Calculated properties

1. Cu2Sb-type MnAlGe (P4/nmm), (100) surface, 5.8 Å film: PBEsol workfunction 4.63 eV
2. quartz (silicon(IV) oxide) (P3₂21): CHGNet 0.3.0 (machine-learned potential) mean atomic volume 13.8 Å^3/atom [lab value: volume 12.56 Å³/atom (diffraction)]
3. monoclinic sodium nickel dioxide(100) slab, 7.5 Å slab: PBEsol magnetization M 0.25 μB per atom
4. B2NP (P3m1): PBEsol mean atomic volume 8.7 Å^3/atom
5. GeBiSbSe₄ (R3m): rev-vdW-DF2 computed Eg^dir 0.384 eV
6. Al₂InAs₃ (P3m1): HSE06 computed largest energy gap near the Fermi level 1.708 eV, computed energy separation between the highest filled and lowest empty states 1.708 eV
7. PtHfS₄ (C2/m), free-standing 2D crystal, 1 ML: GLLB-SC computed Eg^dir 1.822 eV
8. ordered Cd₀.₅Hg₀.₅S₀.₅Se₀.₅(112̄0) slab (R3m), 6.4 Å slab: PBEsol computed Eg^dir 1.112 eV
9. VNbB₄ (Immm): AM05 (remark: doubtful: it includes the strain energy of another functional's geometry) enthalpy of formation -0.78 eV atom⁻¹
10. magnesium metasilicate (MgSiO₃) (C2/m): SevenNet-0+D3(BJ) (machine-learned potential) min. optical phonon freq. at Γ (imag. as negative) 142.8 cm⁻¹
11. CoSbO4 (Imma), (110) surface, 6.3 Å film: HSE03 ionisation energy 7.33 eV
12. TiGeSi(110) slab (F222), 6.3 Å slab: optB86b-vdW workfunction 4.79 eV